MgVO3 in Cmcm, #63 (under biaxial strain of +1.6% in the (100) plane) was studied in HISS, where its calculated E_gap equals 5.35 eV.

Within DD-PBE0, SnMgSe2 in P63mc (-0.8% uniaxial strain along [1-100]) is found to have a calculated E_gap of 1.53 eV.

Within r2SCAN meta-GGA, AlAgCu4 in F-43m is found to have a calculated E_gap of 0.00 eV.

ordered MgS0.5Se0.5 in R-3m, #166 (P = 10 GPa) was studied in RS-DDH, where its calculated E_gap equals 3.30 eV.

Within DD-r²SCANH, KRbAg2O4 in Amm2 is found to have a calculated E_gap of 3.66 eV.

CsLiZnTe2 in P3m1 was studied in mBJ+SOC, where its calculated E_gap equals 1.63 eV.

Within r²SCAN+D3(BJ)-ATM+SOC, IrAlO4 in I41md, #109 is found to have a calculated E_gap of 0.00 eV.

Within HSE06 hybrid DFT, BaCa3BiTe2Br in Immm, #71 is found to have a calculated E_gap of 1.16 eV.

C54 TiGe2 in Fddd (-1% biaxial strain in the (100) plane) was studied in HSE06 hybrid DFT, where its calculated E_gap equals 0.00 eV. As measured, unstrained TiGe2 (Fddd) has a band gap of 0 eV (metallic, no gap).

Within HSE06 hybrid DFT, TiPt4Al3 in P4/mmm, #123 (using the TiRh4Al3 cell parameters) is found to have a calculated E_gap of 0.00 eV.

Within HSE06 hybrid DFT, ordered MgSb1.5As0.5 in C2, #5 is found to have a calculated E_gap of 1.34 eV.

Sr4Ti3O10 in I4/mmm, #139 was studied in HSE06 hybrid DFT, where its calculated E_gap equals 3.30 eV. As measured, Sr4Ti3O10 (I4/mmm) has a band gap of 3.39 eV (film, 49.3 nm, in the basal plane, ellipsometry and reflectivity).

Within r2SCAN meta-GGA, Ca2PdZn3 in R-3m, #166 is found to have a calculated E_gap of 0.00 eV.

Within r²SCAN+rVV10, ReVS3Se in P3m1 is found to have a calculated E_gap of 0.00 eV.

Within HSE06 hybrid DFT, titanium(IV) oxide-II (shear strain of +5.4% between the [001] and [100] directions) is found to have a calculated E_gap of 4.14 eV. In the lab, TiO2 (Pbcn) shows a band gap of 3.18 eV (powder, nanostructure, valence-loss EELS and UV-VIS diffuse reflectance).

AgCa2GaTe4 in I-42m, #121 was studied in HSE06 hybrid DFT, where its calculated E_gap equals 2.09 eV.

Within r²SCAN0, ordered Mg0.75Hg0.25Se in P-43m, #215 (under biaxial strain of +2.4% in the (111) plane) is found to have a calculated E_gap of 2.92 eV.

Mn2Ge3S2Se3 in R3m (at 0.5 GPa) was studied in mTASK, where its calculated E_gap equals 0.25 eV.

Within HSE06 hybrid DFT, BeZn3Te4 in R3m, #160 (shear strain of +6.75% between the [1-100] and [0001] directions) is found to have a calculated E_gap of 2.34 eV.

Zn8AgAu in P2/m, #10 (using the Ni8AgAu cell parameters) was studied in PBEsol+SOC, where its calculated E_gap equals 0.00 eV.

MoSeTe in Pm, #6 was studied in DD-RSH-CAM, where its calculated E_gap equals 1.31 eV.

Zr3Cu2AuAl3 in P-62m, #189 was studied in HSE06 hybrid DFT, where its calculated E_gap equals 0.00 eV.

CsO3Cl in R3m, #160 (using the CsO3Br cell parameters) was studied in HSE06 hybrid DFT, where its calculated E_gap equals 7.34 eV.

CaCdO2 in Pnma, #62 was studied in r²SCAN+D4, where its calculated E_gap equals 1.22 eV. In experiments on Cd0.5Ca0.5O (alloy, Fm-3m), the optical gap is 2.83 eV.

ordered Cd0.5Zn0.5S in R3m, #160 was studied in HSE06 hybrid DFT, where its calculated E_gap equals 2.45 eV.

TlIn3H4S4 in P1, #1 was studied in SOGGA, where its calculated E_gap equals 1.04 eV.

Ag2AlBO4 in I-4, #82 was studied in WC, where its calculated E_gap equals 0.83 eV.

Within DSH, ordered AuBr0.5I0.5 in P-421m, #113 (P = 0.5 GPa) is found to have a calculated E_gap of 2.98 eV.

Within DSH, rock-salt strontium monoxide in Fm-3m, #225 is found to have a calculated E_gap of 6.42 eV. In the lab, it shows a band gap of 5.7 eV.

ordered Sc2HfAl0.5In0.5C in I4/mmm, #139 was studied in HSE06 hybrid DFT, where its calculated E_gap equals 0.00 eV.

Fe9SnSi2 in Immm, #71 was studied in PBEsol+DMFT, where its calculated E_gap equals 0.00 eV.

Within HSE06 hybrid DFT, MnCo2Pb3 in Cmmm, #65 (using the MnCo2Sn3 cell parameters) (remark: doubtful: it relaxed to a cell whose proportions differ from the given one's by over 8%) is found to have a calculated E_gap of 0.00 eV.